Simulation summary

| Crystal | Symmetry | Case | Method | Remark | Result | measured |
|---|---|---|---|---|---|---|
| Ga4Al2P5As | P3m1, No. 156 | Zn-for-Al substitution (next to 3 As and 1 P), 1 in every 6 substituted | HSE06 | - | calculated maximum bandgap in the neighbourhood of the Fermi energy 1.550 eV; calculated energy gap between occupied and unoccupied states 0.000 eV | - |
| Pb3Zr2TiO9 | Cm | Bi substituting for Pb (7-fold site), 1 in 9 | RS-DDH | - | calculated maximum bandgap in the neighbourhood of the Fermi energy 2.934 eV; total spin moment per cell 1 μ_B; maximum spin magnetic moment on a single atom 0.699 μ_B | - |
| Cd4Al6O12Te | I-43m | - | N12-SX | - | calculated maximum bandgap in the neighbourhood of the Fermi energy 4.044 eV; calculated energy gap between occupied and unoccupied states 4.044 eV | - |
| HgGa2S2Se2 | C2, No. 5 | As-for-Se substitution, 25% As-doped | r2SCAN | - | calculated maximum bandgap in the neighbourhood of the Fermi energy 1.208 eV; calculated energy gap between occupied and unoccupied states 0.000 eV | - |
| In4PAs3 | Pm, No. 6 | neutral P on the As site (site 3 of 3), 32-atom simulation cell | r²SCAN+D3(BJ)-ATM | - | calculated maximum bandgap in the neighbourhood of the Fermi energy 0.425 eV; calculated energy gap between occupied and unoccupied states 0.425 eV | - |
| Lu2Si2O7 | C2/m | Rh substituting for Si, 16.7% Rh | DD-r²SCANH | - | calculated maximum bandgap in the neighbourhood of the Fermi energy 4.605 eV; calculated energy gap between occupied and unoccupied states 4.605 eV; total spin moment per cell 1 μ_B; maximum spin magnetic moment on a single atom 0.547 μ_B | undoped Lu2Si2O7 (C2/m): optical gap = 7.15 eV (10 K, exciton peak in synchrotron VUV luminescence excitation) |
| CdC2O4 | P21/c, No. 14 | P-for-C substitution, 1 in every 8 substituted | r²SCAN+D3(BJ) | - | calculated maximum bandgap in the neighbourhood of the Fermi energy 2.369 eV; calculated energy gap between occupied and unoccupied states 1.238 eV | - |
| vacancy-ordered double perovskite Cs2TeBr6 | - | I-for-Br substitution, 1 in every 24 substituted | HSE06 | - | calculated maximum bandgap in the neighbourhood of the Fermi energy 2.615 eV; calculated energy gap between occupied and unoccupied states 2.615 eV | undoped Cs2TeBr6 (Fm-3m): optical gap = 2.68 eV (powder, UV-visible absorption) |
| InAlAsSb | Pm, No. 6 | neutral Al vacancy (site 3 of 3), 24-atom simulation cell | r2SCAN | - | calculated maximum bandgap in the neighbourhood of the Fermi energy 0.401 eV; calculated energy gap between occupied and unoccupied states 0.000 eV | - |
| HfBr2I2 | P-1, No. 2 | Cl-for-I substitution, 1 in every 12 substituted | HSE06+D3(BJ) | - | calculated maximum bandgap in the neighbourhood of the Fermi energy 3.386 eV; calculated energy gap between occupied and unoccupied states 3.386 eV | - |
| SiS2 | P21/c | Ge substituting for Si, 1 in 12 | HISS | - | calculated maximum bandgap in the neighbourhood of the Fermi energy 4.501 eV; calculated energy gap between occupied and unoccupied states 4.501 eV | - |
| TlHfSe2Cl | P21/m, No. 11 | P-for-Se substitution (3-fold site), 1 in every 16 substituted | HSE06 | - | calculated maximum bandgap in the neighbourhood of the Fermi energy 1.494 eV; calculated energy gap between occupied and unoccupied states 0.000 eV | - |
| Mg2Zn4S5N | Cm, No. 8 | small pair separation | r2SCAN | - | calculated maximum bandgap in the neighbourhood of the Fermi energy 2.461 eV; calculated energy gap between occupied and unoccupied states 0.000 eV | - |
| cesium gallium bismuth hydride (CsGaBiH) | P3m1, No. 156 | - | HISS | doubtful | calculated maximum bandgap in the neighbourhood of the Fermi energy 0.610 eV; calculated energy gap between occupied and unoccupied states 0.610 eV | - |
| zirconium titanium sulfide (Zr2TiS6) | P-3m1, No. 164 | - | BEEF-vdW | - | calculated maximum bandgap in the neighbourhood of the Fermi energy 0.452 eV; calculated energy gap between occupied and unoccupied states 0.452 eV | - |
| Pb2SeS | P4/nmm, No. 129 | Ag-for-Pb substitution (next to 1 S and 5 Se), 1 in every 16 substituted | HSE06 | - | calculated maximum bandgap in the neighbourhood of the Fermi energy 0.494 eV; calculated energy gap between occupied and unoccupied states 0.000 eV | undoped PbS0.5Se0.5 (alloy, Fm-3m): band gap = 0.33 eV (300 K) |
| In4S3Se3 | Cm, No. 8 | - | r²SCAN+D3(BJ) | - | calculated maximum bandgap in the neighbourhood of the Fermi energy 1.206 eV; calculated energy gap between occupied and unoccupied states 1.206 eV | - |
| MgZn3S2Se2 | Pm | neutral Mg-on-Zn antisite (site 3 of 3), 32-atom cell | HLE17 | - | calculated maximum bandgap in the neighbourhood of the Fermi energy 2.910 eV; calculated energy gap between occupied and unoccupied states 2.910 eV | - |
| HfSnSi2O8 | Cmmm, No. 65 | - | HSE06 | - | calculated maximum bandgap in the neighbourhood of the Fermi energy 4.657 eV; calculated energy gap between occupied and unoccupied states 4.657 eV | - |
| intermetallic K3NaZn2Sn2 | Pm, No. 6 | neutral Na vacancy, 32-atom simulation cell | r2SCAN | doubtful: the moment doesn't fit the electron count, so bands are partly filled on this k-mesh | calculated maximum bandgap in the neighbourhood of the Fermi energy 0.265 eV; calculated energy gap between occupied and unoccupied states 0.000 eV | - |
| yttrium selenide (Y2Se3) | C2/m, No. 12 | neutral Y vacancy (site 3 of 3), 30-atom simulation cell | DD-r²SCANH | doubtful | calculated maximum bandgap in the neighbourhood of the Fermi energy 1.325 eV | - |
| SrCuTeF | P4/nmm, No. 129 | Sb-for-Te substitution, 1 in every 8 substituted | r²SCAN+D3(BJ)-ATM | - | calculated maximum bandgap in the neighbourhood of the Fermi energy 1.593 eV; calculated energy gap between occupied and unoccupied states 0.000 eV | - |
| In3Al3As2Sb4 | Cm, No. 8 | Te-for-Sb substitution (site 4 of 4), 12.5% Te-doped | HSE06 | - | calculated maximum bandgap in the neighbourhood of the Fermi energy 0.469 eV; calculated energy gap between occupied and unoccupied states 0.000 eV | - |
| CsKSiH6 | F-43m, No. 216 | Sb-for-Si substitution, 1 in every 8 substituted | HISS | - | calculated maximum bandgap in the neighbourhood of the Fermi energy 2.699 eV; maximum spin magnetic moment on a single atom 0.070 μ_B | - |
| cesium rubidium bromide (CsRb4Br5) | Immm, No. 71 | Ba-for-Rb substitution (site 2 of 2), 1 in every 12 substituted | HSE06 | - | calculated maximum bandgap in the neighbourhood of the Fermi energy 5.179 eV; calculated energy gap between occupied and unoccupied states 0.000 eV | - |
| strontium lanthanum tin oxide (SrLa2SnO6) | R-3, No. 148 | - | PBE0 | - | calculated maximum bandgap in the neighbourhood of the Fermi energy 6.074 eV; calculated energy gap between occupied and unoccupied states 6.074 eV | - |
| Cs2NaMnH6 | P-3m1 | neutral Cs interstitial, 60-atom cell | HSE06 | doubtful | calculated maximum bandgap in the neighbourhood of the Fermi energy 1.351 eV | - |
| MgSnO2 | Ama2 | N substituting for O (next to 1 Mg and 3 Sn), 1 in 16 | r2SCAN | - | calculated maximum bandgap in the neighbourhood of the Fermi energy 1.774 eV; calculated energy gap between occupied and unoccupied states 0.331 eV | - |
| Al10Ge2O19 | Cmc21, No. 36 | F-for-O substitution (site 15 of 15), 1 in every 38 substituted | SCAN+rVV10 | - | calculated maximum bandgap in the neighbourhood of the Fermi energy 1.663 eV; calculated energy gap between occupied and unoccupied states 0.709 eV | - |
| TiVO4 | P21/m | P substituting for O (site 4 of 4), 1 in 16 | MS1 | - | calculated maximum bandgap in the neighbourhood of the Fermi energy 0.735 eV; calculated energy gap between occupied and unoccupied states 0.735 eV | - |
| yttrium niobium oxide (Y3NbO7) | C2221, No. 20 | neutral Nb vacancy, 44-atom simulation cell | HSE06 | - | calculated maximum bandgap in the neighbourhood of the Fermi energy 2.090 eV; calculated energy gap between occupied and unoccupied states 0.564 eV; total spin moment per cell 5 μ_B; maximum spin magnetic moment on a single atom 0.993 μ_B | - |
| B6As5Sb | Pm, No. 6 | - | M06-HF | - | calculated maximum bandgap in the neighbourhood of the Fermi energy 5.405 eV; calculated energy gap between occupied and unoccupied states 5.405 eV | - |